Simulation summary

DFT-PBE gives antifluorite Na2Se (space group #225) a V/N of 26.8 A^3/atom. When Na2Se (Fm-3m) is measured, the volume is 26.31 Å³/atom (diffraction).

revTPSS predicts that inverse spinel Ga2CoO4 (space group #74) has a ΔH_f of -1.57 eV per atom.

revPBE+D3 predicts that B2 RhY (space group #221) has a V/N of 19.2 A^3/atom. Experiment gives it a volume of 19.77 Å³/atom (diffraction).

DFT-HSE06 gives rock-salt NiO (on the r2SCAN+U structure) (remark: on the structure from r²SCAN+U) a high-frequency dielectric constant of 5.11. When it is measured, the electronic permittivity is 5.4.

AM05 gives zircon-type VHoO4 a bulk modulus of 138 GPa. Measurements on VHoO4 (I41/amd) find a bulk modulus of 143 GPa (powder, high-pressure X-ray diffraction in argon).

DFT-PBE gives Sn3Hf5 (space group #193) an a-axis lattice constant of 8.450 angstrom and a length of lattice vector c of 5.732 angstrom. Experimentally, it has a = 8.36, c = 5.71 Å (D8_8).

PET-OMat (a learned potential that was trained on PBE), at its own relaxed structure and not DFT's gives Sn3Lu5 (space group #193) a ΔH_f of -0.68 eV per atom.

r2SCAN+rVV10, at 300 K with vibrations predicts that A7 Sb has a V/N of 31.0 A^3/atom. In the lab, it shows a volume of 30.20 Å³/atom (diffraction).

r2SCAN+D3 gives BiTeCl (space group P63mc) an a-axis lattice constant of 4.262 angstrom and a length of lattice vector c of 12.642 angstrom. Experimentally, BiTeCl (P63mc) has a = 4.245, c = 12.399 Å (hexagonal layered low-pressure phase, single crystal, single-crystal XRD).

DFT-HSE06 gives KAg2PS4 (space group I-42m) an a-axis lattice constant of 6.619 angstrom and a length of lattice vector c of 8.488 angstrom. Experimentally, KAg2PS4 (I-42m) has a = 6.647, c = 8.169 Å (diffraction).

G0W0 from r2SCAN, plus r2SCAN's shift by spin-orbit coupling predicts that orthorhombic Ba2SiO4 (on the r2SCAN structure) has a computed direct band gap of 7.47 eV.

B3LYP predicts that EuF3 (space group #62) has an a-axis lattice constant of 6.671 angstrom, a unit-cell edge length b of 7.092 angstrom and a length of lattice vector c of 4.453 angstrom. In experiments on it, a = 6.623, b = 7.018, c = 4.396 Å (293 K, X-ray diffraction, on the paper's own axes).

r2SCAN+D3 gives Mn2ZnAs2 (space group P-3m1) (remark: D3 may have made this false) a spin magnetic moment μ_S on the manganese atom of 3.96 μ_B.

rVV10 predicts that Pb2Pd (space group #140) has a V/N of 25.0 A^3/atom. Experiment gives Pb2Pd (I4/mcm) a volume of 22.95 Å³/atom (diffraction).

B3LYP gives trigonal Se (space group P3221) (remark: it relaxed far from the starting structure; of the electrons alone, at long wavelengths) an index of refraction of 2.04 and a birefringence of 0.869. Experimentally, it has a refractive index of 2.737 (trigonal, single crystal, at 1150 nm, in the basal plane, 296 K) and a size of the birefringence of 1.04 (trigonal).

vdW-DF-cx gives zircon VLuO4 an a-axis lattice constant of 7.022 angstrom and a length of lattice vector c of 6.203 angstrom. In experiments on it, a = 7.026, c = 6.231 Å (zircon).

PBE+D3 gives inverse spinel Fe3O4 (remark: D3 may have made this false) a ΔH_f of -1.30 eV per atom. In experiments on it, the formation enthalpy is -1118 kJ/mol (magnetite, 298 K).

SCAN gives rutile MgF2 (space group P42/mnm) an a-axis lattice constant of 4.597 angstrom and a length of lattice vector c of 3.026 angstrom. Experimentally, it has a = 4.64, c = 3.06 Å (rutile).

DFT-PBE gives CsCdAuS2 (space group Cmme) a ΔH_f of -0.75 eV per atom.

BEEF-vdW predicts that C40 TaSi2 (space group P6422) has a total magnetic moment per atom of 0.00 μ_B/atom.

PBE+D3 gives ZnEu2BaO5 (space group #62) a V/N of 14.5 A^3/atom. Measurements on it find a volume of 14.48 Å³/atom (diffraction).

optB88-vdW gives hexagonal close-packed Os a modulus of elasticity in shear (isotropic) of 252 GPa, a Young's modulus (isotropic average) of 623 GPa, a Poisson's ratio of a randomly oriented polycrystal of 0.237, an elastic stiffness constant C11 of 714 GPa, an elastic stiffness constant C12 of 221 GPa and an elastic stiffness constant C13 of 220 GPa. When it is measured, the shear modulus is 275.2 GPa (single crystal, Hill average of measured single-crystal constants), the Young's modulus is 620 GPa (hexagonal, 298 K), the Poisson's ratio is 0.25 (hcp, 298 K, annealed), the C11 is 749.5 GPa (single crystal, 300 K), the C12 is 229.9 GPa (single crystal, 300 K) and the C13 is 217.8 GPa (single crystal, 300 K).

PBE+D3 gives GaSb a V/N of 28.8 A^3/atom.

PBE+D3 gives Li2MoO6Te (space group #14) an a-axis lattice constant of 5.358 angstrom, a unit-cell edge length b of 13.089 angstrom, a length of lattice vector c of 8.411 angstrom and a lattice angle β of 124.91 °.

vdW-DF3-opt2 gives tetragonal Na3PS4 (space group #114) (remark: without LO-TO splitting) a highest-frequency Γ mode without LO–TO splitting of 537 cm^-1. In experiments on Na3PS4 (P-421c), the highest zone-centre phonon is 570 cm⁻¹ (powder, 100 K, Raman).

DFT-r2SCAN predicts that NaBO2 (space group R-3c) has an a-axis lattice constant of 11.861 angstrom and a length of lattice vector c of 6.346 angstrom. In the lab, it shows a = 11.925, c = 6.439 Å (X-ray diffraction).

B3LYP predicts that rock-salt YbTe has a computed direct band gap of 2.33 eV.

HSE06+D3 gives AuHf (space group #129) a ΔH_f of -0.59 eV per atom.

HSE06+D3 predicts that NbSe3 (space group P21/m) has a V/N of 20.1 A^3/atom. Experimentally, NbSe3 (P21/m) has a volume of 21.30 Å³/atom (diffraction).

vdW-DF3-opt2 predicts that rutile TiO2 (space group P42/mnm) has a modulus of elasticity in shear (isotropic) of 109 GPa, a Young's modulus (isotropic average) of 282 GPa, a Poisson's ratio of a randomly oriented polycrystal of 0.288, an elastic stiffness constant C11 of 270 GPa, an elastic stiffness constant C12 of 194 GPa and an elastic stiffness constant C13 of 156 GPa. In the lab, it shows a shear modulus of 111 GPa (rutile), a Young's modulus of 283 GPa (rutile, ceramic), a Poisson's ratio of 0.28 (296 K, purity 99.6%, sample density 4.01 g/cm3), a C11 of 273 GPa (rutile, single crystal, 293 K), a C12 of 176 GPa (rutile, single crystal, 293 K) and a C13 of 149.57 GPa (rutile, single crystal, 298 K).

rVV10 predicts that cubic Mg2Ge has a longitudinal acoustic velocity (v_L) of 5.86 km/s, a transverse speed of sound of 3.70 km/s and a Debye temperature T_D of 431 K. Experimentally, it has a Debye temperature of 492 K (single crystal, from elastic constants).

DFT-PBEsol predicts that Ti2La2O7 (space group #4) has a V/N of 12.5 A^3/atom. Measurements on it find a volume of 12.65 Å³/atom (diffraction).